First-principles data

Sr2SbNbO6 [P4/mmm, no. 123] by DFT (PBE) -> elastic stiffness c33 216.7 GPa, elastic stiffness c44 20.31 GPa
ordered In0.5Al0.5N [P3m1, no. 156] by DFT (PBEsol) -> elastic stiffness c33 333.1 GPa, elastic stiffness c44 62.35 GPa
BaAg2Se2 [I4/mmm, no. 139] by DFT (PBE) -> elastic stiffness c33 77.91 GPa, elastic stiffness c44 12.49 GPa, Poisson's ratio (Voigt–Reuss–Hill average) 0.334, longitudinal sound speed in the polycrystalline material 3.270 km/s, polycrystalline transverse sound velocity 1.633 km/s, θ_D from the mean sound velocity 185.6 K
MgSiN2 [P3m1, no. 156] by DFT-LDA -> elastic stiffness c33 340.3 GPa, elastic stiffness c44 63.84 GPa, Poisson's ratio (Voigt–Reuss–Hill average) 0.268, longitudinal sound speed in the polycrystalline material 9.481 km/s, polycrystalline transverse sound velocity 5.335 km/s, θ_D from the mean sound velocity 802.2 K; vs expt.: MgSiN2 (Pna21): Poisson's ratio 0.246 (powder), longitudinal speed of sound 10.33 km/s (polycrystal), transverse speed of sound 5.99 km/s (polycrystal), Debye temperature 900 K (polycrystal, from elastic constants)
2H-AlP by r2SCAN+D3(BJ) -> elastic stiffness c33 189.2 GPa, elastic stiffness c44 40.79 GPa, Poisson's ratio (Voigt–Reuss–Hill average) 0.272, hardness (Vickers, empirical estimate) 7.534 GPa, longitudinal sound speed in the polycrystalline material 8.203 km/s, polycrystalline transverse sound velocity 4.593 km/s; vs expt.: AlP (zincblende, F-43m): Vickers hardness 9.4 GPa
3R-WS2 [R3m] by DFT-LDA -> elastic stiffness c33 66.16 GPa, elastic stiffness c44 28.42 GPa, Poisson's ratio (Voigt–Reuss–Hill average) 0.200
SnBrI [P3m1, no. 156] by rev-vdW-DF2 -> elastic stiffness c33 19.30 GPa, elastic stiffness c44 7.31 GPa
ordered RuGe0.25Si0.75 [R3, no. 146] by DFT (PBEsol) -> elastic stiffness c33 398.7 GPa, elastic stiffness c44 96.35 GPa
cristobalite-type BPO4 [I-4] by r2SCAN meta-GGA -> elastic stiffness c33 177.8 GPa, elastic stiffness c44 70.39 GPa, Poisson's ratio (Voigt–Reuss–Hill average) 0.118, longitudinal sound speed in the polycrystalline material 7.386 km/s, polycrystalline transverse sound velocity 4.860 km/s, θ_D from the mean sound velocity 723.3 K
YAl3O6 [R3] by DFT-LDA -> elastic stiffness c33 330.9 GPa, elastic stiffness c44 105.8 GPa
BiRuO3 [R3c, no. 161] by DFT (PBE) -> elastic stiffness c33 135.3 GPa, elastic stiffness c44 76.20 GPa
hexagonal diamond Si by GFN1-xTB (tight binding) -> elastic stiffness c33 171.1 GPa, elastic stiffness c44 34.67 GPa, Poisson's ratio (Voigt–Reuss–Hill average) 0.271, hardness (Vickers, empirical estimate) 6.773 GPa, longitudinal sound speed in the polycrystalline material 8.211 km/s, polycrystalline transverse sound velocity 4.603 km/s; vs expt.: Si (Fd-3m): microindentation hardness 1150 kgf/mm², longitudinal speed of sound 9101 m/s, transverse speed of sound 5.35 km/s (298 K, isotropic average from elastic moduli); Si (cubic, Fd-3m): Poisson's ratio 0.28